- CeCoB4 (I4/mmm): r2SCAN crystallographic density Dx 6.56 g/cc, ΔE vs. competing phases -17 meV/atom, cohesive energy of the solid 6.17 eV atom⁻¹, DOS(EF) 0.48 per eV per atom
- BeMn₂F₆ (#15): r2SCAN+U calculated minimum direct energy gap 4.58 eV
- TiSi₂O₅ (#2): r2SCAN+U volume per atom 12.8 A^3/atom
- Y₂TaPdS₆ (#11): r2SCAN+rVV10 E_form -1.49 eV atom⁻¹
- BaHf₁₅O₃₁ (#1): r2SCAN magnetization M 0.00 μB/atom
- LiZnIn₃Bi₄ (#111): r2SCAN+rVV10 E_form -0.10 eV atom⁻¹
- BaHfSnTe₅ (#139): r2SCAN (remark: the magnetic order is undecided) maximum magnetic moment on an individual atom 0.16 μ_B, Js 0.01 T, absolute spin polarisation at the Fermi level 33 %, energy of the lowest non-ferromagnetic order relative to the ferromagnetic state 3 meV per magnetic atom
- YRhO3 (Pnma): G₀W₀@r2SCAN offset of the lowest direct bandgap above the fundamental bandgap in one-shot GW before excitonic corrections 0.00 eV
- MoF₃ (#167): r2SCAN+U crystallographic density Dx 4.48 g/cc, ΔE vs. competing phases -287 meV/atom; vs measured: density = 4.64 g/cm³ (hexagonal, 298 K)
- ZrTiO₄ (#14): HSE06 calculated band gap 4.32 eV; vs measured: ZrTiO4 (alloy, Pbcn): band gap = 3.65 eV (diffuse reflectance at room temperature)
- AlSn₂Se₅F (#65): r2SCAN+rVV10 (remark: the magnetic order is undecided) magnetization M 0.03 μB/atom
- CuNi₄Se₅ (#36): r2SCAN+rVV10 maximum magnetic moment on an individual atom 0.57 μ_B, Js 0.00 T, absolute spin polarisation at the Fermi level 0.00 %, energy of the lowest non-ferromagnetic order relative to the ferromagnetic state -8 meV per magnetic atom
- GeSb₂Se₅ (#14): r2SCAN+rVV10 calculated band gap 0.61 eV
- WTc2O7 (I-4m2), (100) surface: r2SCAN surface energy γ 0.82 J m⁻²
- KNi₂O₄ (#11): r2SCAN+U shear modulus 33 GPa, Young's modulus of elasticity 88 GPa
- Zr2AuIn2 (I4/mmm): r2SCAN E_form -0.33 eV atom⁻¹
- LuSc₃O₆ (#146): r2SCAN magnetization M 0.00 μB/atom
- CuNiO₂ (#63): r2SCAN+U maximum magnetic moment on an individual atom 1.64 μ_B, Js 0.00 T
- Co₂IrBi (#11), spin polarisation off: r2SCAN+rVV10 volume per atom 15.8 A^3/atom
- Ni₂MnGeO₆ (#193): r2SCAN+U E_form -1.35 eV atom⁻¹
- Y₂Ti₂Si₃ (#11): r2SCAN volume per atom 20.2 A^3/atom
- Cu7Ge8Sb5S24 (P1): HSE06 calculated minimum direct energy gap 1.74 eV, bandgap calculated with spin–orbit coupling (SOC) 1.69 eV
- Ga₂AlB₃ (#147): r2SCAN magnetization M 0.00 μB/atom
- LiMn₂GaGe₂ (#99): r2SCAN volume per atom 16.2 A^3/atom
- VPd₂ (#71): r2SCAN crystallographic density Dx 10.12 g/cc, ΔE vs. competing phases -48 meV/atom, cohesive energy of the solid 4.60 eV atom⁻¹, DOS(EF) 0.63 per eV per atom
- Y₂MoN₃ (#62): r2SCAN crystallographic density Dx 6.81 g/cc, ΔE vs. competing phases 101 meV/atom, cohesive energy of the solid 6.13 eV atom⁻¹, DOS(EF) 0.13 per eV per atom
- Heusler Co₂MnSi, transition: Curie: r2SCAN linear response MFA Curie temperature from linear-response Jij 1565 K, Curie-Weiss temperature from linear response 1274 K, width of the magnon spectrum calculated by linear response 797 meV, linear-response spin-wave stiffness constant 738 meV Å²; vs measured: Curie-Weiss temperature = 1044 K, spin stiffness = 466 meV Å² (from 5 to 400 K, from magnetisation by Bloch's law, on a single crystal)
- Sc₂Ir₅AlB₂ (#127), compare: mixture: LDA against the same mixture relaxed again ΔE_LDA vs. competing-phase mixture -84 meV/atom
- InHf3N5 (Cm): r2SCAN volume per atom 13.2 A^3/atom
- FeScGeSe₅ (#2): r2SCAN+rVV10 maximum magnetic moment on an individual atom 3.43 μ_B, Js 0.00 T, energy of the lowest non-ferromagnetic order relative to the ferromagnetic state -236 meV per magnetic atom
- ZrWSe4 (P3): r2SCAN+rVV10 E_form -1.04 eV atom⁻¹
- Hf₃MnRuAlO (#216): r2SCAN shear modulus 103 GPa, Young's modulus of elasticity 255 GPa